Task: estimate the optB86b-vdW result for TlAgS (Cmme).
Answer: calculated Eg (direct) 0.84 eV

Task: estimate the r²SCAN result for Cs2NaCuCl6 (Fm-3m).
Answer: calculated Eg (direct) 0.66 eV

Task: estimate the HSEsol result for NaLiGa₂Te₄ (I222).
Answer: calculated Eg (direct) 1.11 eV, density 5.19 g/cm^3 and E_hull (compound itself excluded from the hull) 49 meV/atom

Task: estimate the HSE06 result for Ba(OH)Cl·2H₂O (P4/nmm).
Answer: calculated Eg (direct) 6.60 eV

Q: What does PBEsol give for AgCd2InSe4 (I-4)?
A: The calculated Eg (direct) is 0.09 eV.

Task: estimate the HSE06 result for La2MgO4 (I4/mmm).
Answer: calculated Eg (direct) 4.46 eV

Task: estimate the r2SCAN+U result for RbBiFe₂O₅ (P2/c).
Answer: calculated Eg (direct) 3.01 eV

Task: estimate the PBE0 result for Li₂Mg(CO₃)₂ (P3̄).
Answer: calculated Eg (direct) 7.84 eV, density 2.06 g/cm^3 and E_hull (compound itself excluded from the hull) 47 meV/atom

Task: estimate the r2SCAN+U+rVV10 result for Mn₂FeCl₆ (P2/m).
Answer: calculated Eg (direct) 2.79 eV

Task: estimate the HSEsol result for Be5Ga4B6S20 (I-4).
Answer: calculated Eg (direct) 3.17 eV, density 3.16 g/cm^3 and E_hull (compound itself excluded from the hull) 36 meV/atom

Task: estimate the r2SCAN+U result for NiMoO3 (R3c).
Answer: calculated Eg (direct) 0.97 eV

Q: What does r²SCAN give for Li₂ZrTeO₆ (R3)?
A: The calculated Eg (direct) is 4.08 eV.

Q: What does PBE give for BiPO₄ (P2₁/m)?
A: The calculated Eg (direct) is 4.08 eV.

Q: What does HSE06 give for YCd₄O(BO₃)₃ (Cm)?
A: The calculated Eg (direct) is 3.89 eV, the density is 5.65 g/cm^3 and the E_hull (compound itself excluded from the hull) is 6 meV/atom.

Q: What does HSE06 give for ZrO₂ (P4̄3m)?
A: The calculated Eg (direct) is 5.86 eV, the density is 6.19 g/cm^3 and the E_hull (compound itself excluded from the hull) is 42 meV/atom.
In the lab, ZrO2 (monoclinic, P21/c) shows a smallest direct gap of 5.3 eV (electron energy loss spectroscopy). In the lab, ZrO2 (α, P21/c) shows a density of 5.68 g/cm³.

Q: What does r²SCAN give for K₃HS₂O₈ (C2/c)?
A: The calculated Eg (direct) is 6.46 eV.

Q: What does HSE06 give for ZrIBr (Pmma)?
A: The calculated Eg (direct) is 0.97 eV.

Task: estimate the HSE06 result for calcite-type AlBO₃ (R3̄c).
Answer: calculated Eg (direct) 8.09 eV, density 3.61 g/cm^3 and E_hull (compound itself excluded from the hull) 26 meV/atom

Q: What does HSE06 give for LiBaF3 (Pm-3m)?
A: The calculated Eg (direct) is 8.75 eV.
Measurements on LiBaF3 (Pm-3m) find a band gap of 9.8 eV.

Q: What does HSE06 give for IrO₂H (Pnnm)?
A: The calculated Eg (direct) is 3.45 eV.

Task: estimate the HSE06 result for N₃S₄Br (P2₁/m).
Answer: calculated Eg (direct) 2.05 eV

Task: estimate the HSE06 result for RbSrSb (P4/nmm).
Answer: calculated Eg (direct) 1.85 eV

Task: estimate the HSE06 result for CrO(OH)2 (P1).
Answer: calculated Eg (direct) 0.42 eV

Q: What does HSE06 give for Fe₃Ga₂Ge₃ (P4̄n2)?
A: The calculated Eg (direct) is 0.36 eV.

Q: What does HSE06 give for 4H-Ge?
A: The calculated Eg (direct) is 0.61 eV.

Q: What does HSE06 give for Cs₂TaOI₅ (I4mm)?
A: The calculated Eg (direct) is 1.91 eV.

Q: What does HSEsol give for CaCuP (P6₃/mmc)?
A: The calculated Eg (direct) is 1.45 eV, the density is 4.14 g/cm^3 and the E_hull (compound itself excluded from the hull) is -144 meV/atom.

Q: What does HSE06 give for Li8PtO6 (R-3)?
A: The calculated Eg (direct) is 4.02 eV.

Task: estimate the r2SCANh result for Rb2Li2Lu2O5 (P3m1).
Answer: calculated Eg (direct) 3.55 eV, density 6.48 g/cm^3 and E_hull (compound itself excluded from the hull) 81 meV/atom

Task: estimate the PBE result for PbCl₄ (C2/c).
Answer: calculated Eg (direct) 2.18 eV

Task: estimate the HSE06 result for IrAsTe (P2₁3).
Answer: calculated Eg (direct) 2.01 eV

Task: estimate the r2SCAN+U result for KNiCl₃ (P6₃/mmc).
Answer: calculated Eg (direct) 3.35 eV